Simulation summary

rhombohedral Bi2Te3 by LDA (remark: doubtful: the gap is so narrow that the bands may be crossed or inverted) => calculated band gap 0.14 eV [measured: band gap 0.15 eV (tellurobismuthite)]
Ca4N2ClI (space group P-6m2), -2% uniaxial strain along [11-20] by r²SCAN => calculated smallest direct gap 2.814 eV
TiRu2 (space group P-6m2), on the lattice of MoRu2 by LDA => density of states within about 0.2 eV of the Fermi level 1.101 states/eV per atom
MgRh5 (space group R32), at 12 GPa by PBEsol (remark: without LO-TO splitting) => highest zone-center phonon frequency 363 cm⁻¹
BaCaMgTe3 (space group Cmcm), +3% biaxial strain in the (100) plane by PBEsol => volume 34.5 Å³ per atom
tetragonal Cd4Cl3FAt4 (space group I-42m, No. 121) by rVV10 (remark: without LO-TO splitting) => highest zone-center phonon frequency 281 cm⁻¹
monoclinic ZrTaC (space group C2/m, No. 12) by r2SCAN+SOC => density of states within about 0.2 eV of the Fermi level 0.527 states/eV per atom
tetragonal BaMnGa2Ge (space group P4/mmm, No. 123), +2.4% biaxial strain in the (100) plane by revTPSS => density of states within about 0.2 eV of the Fermi level 0.451 states/eV per atom
NbMoCN (space group R3m), at 5 GPa by PBEsol => lowest optical phonon at the zone centre (negative if imaginary) 166.0 cm⁻¹
Rb2Mg2SbBi (space group P4mm) by PBEsol => mean electron effective mass 0.09 electron masses
trigonal In2AlN3 (space group P-3m1, No. 164), -2.4% biaxial strain in the (0001) plane, other dimensions held by r²SCAN => mean distance to the nearest neighbour 2.167 Å, shortest distance from In to its first shell of neighbours 2.250 Å, longest distance from In to its first shell of neighbours 2.279 Å
orthorhombic YTaN2O (space group Pmc2_1, No. 26), on the lattice of LaTaN2O by HSE06 => calculated smallest direct gap 2.882 eV [measured: unstrained YTaN2O (alloy, Pnma): band gap 2.1 eV (diffuse reflectance)]
Sr2AlFeO6 (space group Fm-3m) by PBEsol+SOC (remark: not the ground state; doubtful: it includes the strain energy of another functional's geometry) => energy of mixing from SrFeO3 and SrAlO3 in the Pm-3m structure -42.56 meV/atom
trigonal ordered Sn0.5Ge0.5 (space group P3m1, No. 156) by PBEsol => lattice constant a 4.310 Å, lattice constant c 14.20 Å, density 5.563 g/cm³, mean distance to the nearest neighbour 2.602 Å
trigonal ordered In0.25Ga0.75P (space group P3m1, No. 156) by GFN1-xTB (tight binding) => lowest optical phonon at the zone centre (negative if imaginary) 47.25 cm⁻¹
monoclinic Rb2AcYTeS3 (space group Pm, No. 6) by PET-MAD-S 1.6 (machine-learned potential) => shear modulus (Hill average) 23.46 GPa, Young's modulus (Hill average) 57.73 GPa, highest zone-centre vibration of the computed cell 254.9 cm⁻¹, energy of mixing from Rb2AcYTe4 and Rb2AcYS4 in the P2/m structure 14.23 meV/atom, Poisson's ratio (Hill average) 0.230, longitudinal speed of sound in a polycrystal 3.839 km/s
orthorhombic Ag2CdSiS4 (space group Pmn2_1, No. 31), +1.6% biaxial strain in the (010) plane by PET-OMAD-S+D3(BJ) (machine-learned potential) => lowest optical phonon at the zone centre (negative if imaginary) 32.73 cm⁻¹
tetragonal TiRhAg2 (space group I4/mmm, No. 139) by PBEsol => volume 15.3 Å³ per atom
orthorhombic Ta7Cr (space group Cmmm, No. 65) by PBEsol (remark: without LO-TO splitting) => highest zone-center phonon frequency 210 cm⁻¹
β-GaN by HSE06 => calculated band gap 3.04 eV [measured: band gap 3.23 eV (zincblende, 298 K)]
rhombohedral AuIn2Sn2Sb (space group R-3m, No. 166) by optB88-vdW => density of states within about 0.2 eV of the Fermi level 0.395 states/eV per atom
Cs3Ta2NbO9 (space group Cmmm) by HSE06 => calculated smallest direct gap 2.850 eV
orthorhombic CdHg2ZnS4 (space group Amm2, No. 38) by r²SCAN => hole mass (harmonic mean over directions) 0.230 m_e, highest zone-centre vibration of the computed cell 306.6 cm⁻¹
monoclinic SnCl2 (space group C2/m, No. 12) by r2SCAN+rVV10 => lattice constant a 12.28 Å, lattice constant b 4.167 Å, lattice constant c 9.516 Å, density 3.882 g/cm³, mean distance to the nearest neighbour 2.735 Å, β of the conventional cell 91.65 ° [measured: SnCl2 (Pnma): density 3.95 g/cm³ (given as specific gravity)]